Calculated properties

- FeCoS2 (iron cobalt sulfide) in P-4m2: rVV10 bulk modulus 56 GPa
- In2BiSbS2 in Cm, -2% uniaxial deformation along [010]: HSE06+D3(BJ) (remark: without LO-TO splitting) highest phonon wavenumber at q = 0 (without LO–TO splitting) 285 1/cm
- Cd2Zn3S3Te2 in R3m: r2SCAN0 calculated bandgap energy 1.51 eV
- CdZn3Hg2S5Se in Cm, +2.4% (001) biaxial strain: PET-MAD-S 1.6+D3(BJ) (machine-learned potential) (remark: without LO-TO splitting) highest phonon wavenumber at q = 0 (without LO–TO splitting) 315 1/cm
- Co2Al2Si (cobalt aluminum silicide) in P-3m1: DFT-LDA (remark: without LO-TO splitting) highest phonon wavenumber at q = 0 (without LO–TO splitting) 401 1/cm
- Sc3HgGa2 in P4/mmm: GGA-PBEsol calculated bandgap energy 0.00 eV
- SrCaBi4O8 in Cm, +2.4% biaxial strain in the (100) plane: DFT-LDA calculated bandgap energy 2.47 eV
- Sc3PdGa3Ge2 (scandium palladium gallium germanide) in P-62m: r²SCAN ρ(300 K) 58.1 μΩ-cm
- LiBSiS4 in I-4: GGA-PBEsol bulk modulus 48 GPa
- zinc-blende magnesium selenide in F-43m: r²SCAN static εr 6.7
- NbO-type tungsten mononitride: PET-OMAD-S (machine-learned potential) bulk modulus 353 GPa [experimental value: WN (P-6m2): bulk modulus = 383 GPa]
- Sn2Ge3SSe4 in R3m: HSE ΔEf -0.25 eV atom⁻¹
- Mo2P3 (molybdenum phosphide) in P-6m2: optPBE-vdW (remark: without LO-TO splitting) highest phonon wavenumber at q = 0 (without LO–TO splitting) 528 1/cm
- Sc2S in P4/nmm: r²SCAN lowest zone-centre optic mode frequency (negative when imaginary) 115.8 1/cm
- Hf-Zr-Rh compound Hf2Zr3Rh in R-3m: r²SCAN ρ(300 K) 86.1 μΩ-cm
- CaF2 in Fm-3m, +2.25% shear strain between [110] and [001]: GGA-PBEsol energy difference ΔE with respect to the unstrained lattice 0.688 meV atom⁻¹, shear stress σs 0.738 GPa